DFT results

| compound | symmetry | system | method | volume [Å³/atom] | measured |
|---|---|---|---|---|---|
| CdPbSe2 | Pmc21 | - | r²SCAN | 33.1 | - |
| Cd2MgO4Zn | R3m | - | r²SCAN | 13.9 | - |
| ilmenite-type O3SnZn | R-3 | +3.6% axial strain in the [0001] direction | PET-MAD-S 1.6 (machine-learned potential) | 11.6 | - |
| RbKCa2Sb2 | P4mm | - | rSCAN | 40.4 | - |
| PdSc2Si2 | P4/mbm | - | SCAN | 16.7 | - |
| Ge2SiSn | Pmm2 | - | HSEsol | 24.3 | - |
| AlAs2B3P2 | Fmm2 | - | HISS | 14.5 | - |
| CHfNTi3 | Amm2 | - | HSE | 13.3 | - |
| KS8 | I-4m2 | - | GGA-PBEsol | 28.6 | - |
| AlB2-type HfB2 | P6/mmm | - | PET-OMat-S (machine-learned potential) | 10.0 | volume = 9.90 Å³/atom (diffraction) |
| Tm2In | P63/mmc | - | PET-OMat-S (machine-learned potential) | 27.1 | volume = 26.58 Å³/atom (diffraction) |
| Au3LiZn2 | P4/mmm | - | PET-OMAD-S (machine-learned potential) | 14.9 | - |
| rock-salt SnP | Fm-3m | - | r²SCAN | 21.4 | - |
| Pt5SeZn | P4/mmm | - | AM05 | 15.6 | - |
| CoLa3Sn | Pm-3m | (111) biaxial strain, ε = +1.6% | HSE | 30.1 | - |
| Si4C3Ge | I-42m | +0.5% uniaxial strain along [110] | vdW-DF3-opt2 | 12.7 | - |